Task: estimate the LDA result for tetragonal Sc2PSe in P4/mmm.
Answer: E_form -1.72 eV/atom

Task: estimate the r²SCAN result for tetragonal Au2RhY in P4/mmm.
Answer: cell length a 4.076 angstrom, unit-cell parameter c 4.356 angstrom, ρ 13.44 g/cm3 and mean NN distance 2.882 angstrom

Task: estimate the PET-OMAD-S (machine-learned potential) result for tetragonal Al2NbW5 in P-4m2.
Answer: cell volume per atom 15.5 Å³ per atom

Q: What does GGA-PBEsol give for triclinic ordered Mo0.5W0.5O3 in P-1?
A: The cell volume per atom is 13.5 Å³ per atom.

In experiments on unstrained GaCuSe2 (I-42d), the highest zone-centre phonon is 257 cm⁻¹ (polarised infrared reflectivity).
Task: estimate the HSE result for chalcopyrite GaCuSe2 (ε_biax = +1% in the (100) plane, all other strains zero) (remark: without LO-TO splitting).
Answer: highest-frequency Γ mode without LO–TO splitting 241 cm⁻¹

Task: estimate the HSE result for YFe2GeSi in I4mm (remark: doubtful).
Answer: cell volume per atom 15.7 Å³ per atom

Task: estimate the GGA-PBEsol result for orthorhombic W2Nb2CN3 in Pmm2.
Answer: theoretical E_gap 0.00 eV

Q: What does HSE give for monoclinic ordered In0.75Ga0.25P0.75As0.25 in Cm (in the In3GaP3Sb lattice)?
A: The theoretical E_gap is 0.80 eV.

Task: estimate the rVV10 result for cubic TiPH in F-43m.
Answer: cell volume per atom 14.5 Å³ per atom

Task: estimate the HSE result for trigonal AlGa5N6 in P3m1 (remark: doubtful: it includes the strain energy of another functional's geometry).
Answer: E_form -0.70 eV/atom

Task: estimate the HSE result for orthorhombic ordered CdSe0.75Te0.25 in Pmm2.
Answer: theoretical minimum vertical band gap 1.286 eV

Task: estimate the r²SCAN result for rhombohedral In2Ga2P3Bi in R3m (remark: metallic, and in good metals electrons carry most of the heat; the lattice part leaves out scattering by electrons, so may be too high).
Answer: lowest ω_opt(Γ) (< 0 if imaginary) 34.05 cm⁻¹, orientation-averaged phonon thermal conductivity at 300 K 12.78 W/(m·K), κph(300 K) perpendicular to the c axis 15.68 W/(m·K) and Tr(κL)/3 at 300 K with zero isotopic mass variance 12.88 W/(m·K)

Task: estimate the HSE06+D3(BJ) result for monoclinic Ga2S3 in C2/m.
Answer: lowest ω_opt(Γ) (< 0 if imaginary) 21.35 cm⁻¹

Task: estimate the HSE result for CdHgZn2Te4 in I-4.
Answer: lowest ω_opt(Γ) (< 0 if imaginary) 36.62 cm⁻¹

Task: estimate the GGA-PBEsol result for orthorhombic Ti2HfSiO8 in Cmm2 (under an applied pressure of 4.5 GPa).
Answer: lowest ω_opt(Γ) (< 0 if imaginary) -140.9 cm⁻¹

Q: What does r²SCAN give for tetragonal Zn2Cu4Y in I4/mmm (biaxial ε∥ = +2.25%, (001) plane) (remark: doubtful: two programs disagree under PBEsol)?
A: The strain energy per atom is 10.03 meV atom⁻¹.

Task: estimate the GGA-PBEsol result for tetragonal FeCu2SiS4 in I-42m (remark: not the ground state).
Answer: E_form -0.45 eV/atom

Task: estimate the GGA-PBEsol result for monoclinic AlIr2YCa in C2.
Answer: average DOS within approximately ±0.4 eV of the Fermi level 0.489 states/eV per atom

Q: What does PET-OMat-S (machine-learned potential) give for tetragonal Ag4PtPd4 in I4/mmm (-1% [001] uniaxial strain)?
A: The strain energy per atom is 0.362 meV atom⁻¹ and the applied uniaxial stress (σ > 0 for tension) is -0.675 GPa.

Task: estimate the HSE result for trigonal GaGeP in P3m1.
Answer: cell volume per atom 21.3 Å³ per atom

Task: estimate the mBEEF result for rhombohedral ordered Ga0.5Al0.5BN2 in R3m.
Answer: me* 0.42 m₀

Q: What does PET-OMat-S (machine-learned potential) give for rhombohedral ordered AlP0.5As0.5 in R-3m?
A: The C44 is 51.91 GPa, the Poisson's ratio (Voigt–Reuss–Hill average) is 0.273, the longitudinal acoustic velocity (polycrystalline average) is 6.357 km/s, the polycrystalline transverse sound velocity is 3.555 km/s and the elastic Debye temperature θD is 453.9 K.

Q: What does HSE give for CaAlSi in Imma?
A: The cell volume per atom is 19.4 Å³ per atom.

Q: What does GGA-PBEsol give for tetragonal CuPt in P4/nmm?
A: The E_form is -0.08 eV/atom.